| Formula | Space group | Case | Functional | Remark | Calculated band gap [eV] | experiment |
|---|---|---|---|---|---|---|
| C4H6N2Te2Ge | Pmmn | at 1 GPa | DD-r2SCANH+SOC | - | 4.34 | - |
| CsKHgPb | Ama2, No. 40 | - | r²SCAN | - | 0.55 | - |
| Ba2NiAs2 | I4/mmm, No. 139 | - | optB88-vdW | - | 0.00 | - |
| Pt5CuSi | P4/mmm, No. 123 | - | HISS+SOC | - | 0.00 | - |
| Al4Ge4Te3S | Pm, No. 6 | - | LDA | - | 0.65 | - |
| MoCr4Al | F-43m, No. 216 | ε_[110] = +1.5%, uniaxial | SCAN | - | 0.00 | - |
| ScBiS3 | P-1, No. 2 | ordered P-1 structure with 75% unlike-atom pairs | SOGGA11-X | - | 3.85 | - |
| In4Ga4Se7Te | P3m1, No. 156 | - | PBEsol+D3(BJ) | doubtful: the gap is so narrow that the bands may be crossed or inverted | 0.13 | - |
| NiTi | P-3, No. 147 | shear strain of +3.38% between the [0001] and [1-100] directions | r²SCAN | - | 0.00 | unstrained NiTi (austenite, Pm-3m): band gap 0 eV (metallic, no gap) |
| Mn3STe2 | P3m1, No. 156 | - | MS1 | - | 0.00 | - |
| CH4P2O | P-42_1m, No. 113 | 3 GPa | optB88-vdW | - | 1.52 | - |
| IF5 (iodine(V) fluoride) | Cmc2_1, No. 36 | - | rev-vdW-DF2 | - | 4.26 | - |
| TaCo4Au | F-43m, No. 216 | - | WC | - | 0.00 | - |
| GaAl4N2P3 | I-4m2, No. 119 | uniaxially strained by +1% along [001], zero transverse strain | HSE | - | 0.56 | - |
| CaHfSiGeO7 | P1, No. 1 | - | HSE | - | 6.41 | - |
| C8H8BrNO2 | P2_1, No. 4 | - | HSE06+D3(BJ) | - | 3.39 | - |
| CdRhSi2 | P4/nmm | on the lattice of ZnRhSi2 | HSE | - | 0.00 | - |
| Hg4ZnSeTe4 | R3m | - | GAM | - | 0.00 | - |
| Zr3InN2 | P6_3/mmc, No. 194 | - | GGA-PBEsol | - | 0.00 | - |
| PtTiNb2S8 | P3m1, No. 156 | - | HSE06+D3(BJ) | - | 0.00 | - |
| chalcopyrite magnesium germanium diarsenide | - | 0.5 GPa | GLLB-SC | - | 1.69 | - |
| AlSe2 | P63/mmc | - | HSEsol | - | 0.00 | - |
| epsilon-molybdic anhydride | - | ε_[100] = +1.5%, uniaxial | GGA-PBEsol | - | 2.10 | unstrained MoO3 (orthorhombic alpha-MoO3, Pnma): band gap 3.2 eV |
| Sc6Sn2N | P-3m1, No. 164 | - | r2SCAN+rVV10 | - | 0.00 | - |